DFT results

formula, space group, system, method, remark, result, experiment
rock-salt zirconium nitride, -, -2.4% biaxial strain parallel to (111), r2SCAN, -, lattice constant a 4.546 Å; density 7.449 g/cm³; mean distance to the nearest neighbour 2.273 Å; shortest distance from Zr to its first shell of neighbours 2.273 Å; longest distance from Zr to its first shell of neighbours 2.273 Å; strain normal to the (111) plane 2.113 %, "unstrained ZrN (rock salt, Fm-3m): a = 4.61 Å; unstrained ZrN (rocksalt, Fm-3m): density 7.3 g/cm³ (X-ray density)"
scheelite-type PWO, -, starting from the I41/a structure, r2SCAN, -, lattice constant a 5.481 Å; lattice constant c 12.03 Å; density 8.363 g/cm³; mean distance to the nearest neighbour 1.925 Å; shortest distance from W to another atom 1.787 Å, "a = 5.456, c = 11.992 Å (1 K, diffraction), density 8.28 g/cm³ (tetragonal)"
Y₂CN₂O₂, No. 164, -, r2SCAN, -, lattice constant a 3.708 Å; lattice constant c 8.180 Å; density 4.260 g/cm³; mean distance to the nearest neighbour 1.797 Å; shortest distance from Y to its first shell of neighbours 2.225 Å; longest distance from Y to its first shell of neighbours 2.564 Å, -
hexagonal boron nitride, -, +1.2% biaxial strain parallel to (0001), r2SCAN+rVV10, -, lattice constant a 2.532 Å; lattice constant c 6.459 Å; density 2.298 g/cm³; mean distance to the nearest neighbour 1.462 Å; shortest distance from N to its first shell of neighbours 1.462 Å; longest distance from N to its first shell of neighbours 1.462 Å, "unstrained BN (graphite-like layered, P63/mmc): a = 2.49 Å; unstrained BN (hexagonal, P63/mmc): density 2.27 g/cm³ (theoretical density)"
BiIn₃Sb₄O₁₂, No. 1, -, r2SCAN, doubtful: two programs disagree under PBEsol, lattice constant a 5.544 Å, -
Ba3MoO6, C2/m, -, PBEsol, -, lattice constant a 10.39 Å; lattice constant b 6.035 Å; lattice constant c 6.266 Å; density 6.093 g/cm³; mean distance to the nearest neighbour 2.133 Å; β of the conventional cell 123.1 °, -
Ni2Ga2Si, P-3m1, -, r2SCAN, -, lattice constant a 3.916 Å; lattice constant c 4.896 Å; density 7.274 g/cm³; mean distance to the nearest neighbour 2.394 Å, -
lithium peroxide (LiO), No. 12, at 6 GPa, PBEsol, -, lattice constant a 5.453 Å; lattice constant b 3.432 Å; lattice constant c 3.812 Å; density 2.322 g/cm³; mean distance to the nearest neighbour 1.702 Å; shortest distance from Li to its first shell of neighbours 1.906 Å, "LiO (hexagonal, P63/mmc) at ambient pressure: density 2.31 g/cm³ (298 K)"
MoW₃N₄, No. 156, -, PBEsol, -, lattice constant a 2.895 Å; lattice constant c 12.71 Å; density 12.66 g/cm³; mean distance to the nearest neighbour 1.983 Å, -
L12 Rh₃V, -, uniaxially strained by +0.75% along [111], r2SCAN, -, lattice constant a 3.780 Å; density 11.06 g/cm³; mean distance to the nearest neighbour 2.665 Å; shortest distance from Rh to its first shell of neighbours 2.665 Å; longest distance from Rh to its first shell of neighbours 2.681 Å; mean transverse strain -0.144 %, "unstrained Rh3V (L1_2, Pm-3m): a = 3.795 Å"
Ni₄YSi, No. 65, -, r2SCAN, -, lattice constant a 5.028 Å; lattice constant b 8.116 Å; lattice constant c 3.911 Å; density 7.319 g/cm³; mean distance to the nearest neighbour 2.428 Å, -
Ca2SeF2, Fmmm, -, HSE06, -, lattice constant a 3.797 Å; lattice constant c 12.26 Å; density 3.704 g/cm³; mean distance to the nearest neighbour 2.493 Å; mean distance from Se to its 20 nearest neighbours 3.480 Å, -
Mg₃GeN, No. 221, -, r2SCAN, -, lattice constant a 4.229 Å; density 3.502 g/cm³; mean distance to the nearest neighbour 2.290 Å, -
Zn₄O₃S, No. 121, -, r2SCAN, -, lattice constant a 4.782 Å; lattice constant c 9.379 Å; density 5.288 g/cm³; mean distance to the nearest neighbour 2.023 Å; shortest distance from S to its first shell of neighbours 2.270 Å; longest distance from S to its first shell of neighbours 2.270 Å, -
NbPt2, Immm, +3% uniaxial strain along [010], r2SCAN, -, lattice constant a 2.779 Å; lattice constant b 4.090 Å; lattice constant c 8.416 Å; density 16.77 g/cm³; mean distance to the nearest neighbour 2.779 Å; shortest distance from Nb to its first shell of neighbours 2.779 Å, "NbPt2 (Immm): a = 2.801, b = 3.951, c = 8.459 Å (diffraction, on the paper's own axes)"
Pb₄SSe₃, No. 166, -, PBEsol, -, lattice constant a 4.280 Å; lattice constant c 41.93 Å; density 8.223 g/cm³; mean distance to the nearest neighbour 3.016 Å, -
chalcopyrite silver indium telluride, -, at 1.5 GPa, HSE06, -, lattice constant a 6.458 Å; lattice constant c 12.68 Å; density 6.002 g/cm³; mean distance to the nearest neighbour 2.776 Å; shortest distance from Ag to its first shell of neighbours 2.773 Å; longest distance from Ag to its first shell of neighbours 2.773 Å, "AgInTe2 (chalcopyrite, I-42d) at ambient pressure: a = 6.42, c = 12.59 Å (298 K), density 6.08 g/cm³"
InTeS, No. 63, at 1.5 GPa, PBEsol, -, lattice constant a 3.893 Å; lattice constant b 13.60 Å; lattice constant c 5.633 Å; density 6.113 g/cm³; mean distance to the nearest neighbour 2.670 Å; shortest distance from Te to its first shell of neighbours 2.854 Å, -
SnNi₈, No. 139, +3% biaxial strain parallel to (001), r2SCAN, -, lattice constant a 7.800 Å; lattice constant c 3.462 Å; density 9.277 g/cm³; mean distance to the nearest neighbour 2.453 Å; shortest distance from Ni to its first shell of neighbours 2.408 Å; longest distance from Ni to its first shell of neighbours 2.716 Å, -
wurtz-kesterite copper zinc silicon sulfide, -, uniaxially strained by -1% along [100], r2SCAN, -, lattice constant a 6.051 Å; lattice constant b 6.385 Å; lattice constant c 9.549 Å; density 4.057 g/cm³; mean distance to the nearest neighbour 2.197 Å; shortest distance from Zn to its first shell of neighbours 2.314 Å, "Cu2ZnSiS4 (Pc): a = 6.134 Å (synchrotron powder X-ray diffraction, on the paper's own axes); unstrained Cu2ZnSiS4 (α, orthorhombic): density 3.94 g/cm³ (experimental density)"
GaBP₂, No. 156, -, r2SCAN, -, lattice constant a 3.507 Å; lattice constant c 5.920 Å; density 3.753 g/cm³; mean distance to the nearest neighbour 2.082 Å; shortest distance from B to its first shell of neighbours 1.980 Å; longest distance from B to its first shell of neighbours 2.117 Å, -
CsLaS2, R-3m, -, r2SCAN, -, lattice constant a 4.334 Å; lattice constant c 24.25 Å; density 4.242 g/cm³; mean distance to the nearest neighbour 3.083 Å, "a = 4.306, c = 24.08 Å (α-NaFeO2 type, X-ray diffraction)"
In₂PAs, No. 156, -, r2SCAN, -, lattice constant a 4.239 Å; lattice constant c 13.93 Å; density 5.141 g/cm³; mean distance to the nearest neighbour 2.588 Å; shortest distance from P to its first shell of neighbours 2.566 Å; longest distance from P to its first shell of neighbours 2.582 Å, -
InHg₂CsSe₄, No. 23, -, r2SCAN, -, lattice constant a 6.902 Å; lattice constant b 8.570 Å; lattice constant c 9.400 Å; density 5.763 g/cm³; mean distance to the nearest neighbour 2.649 Å, -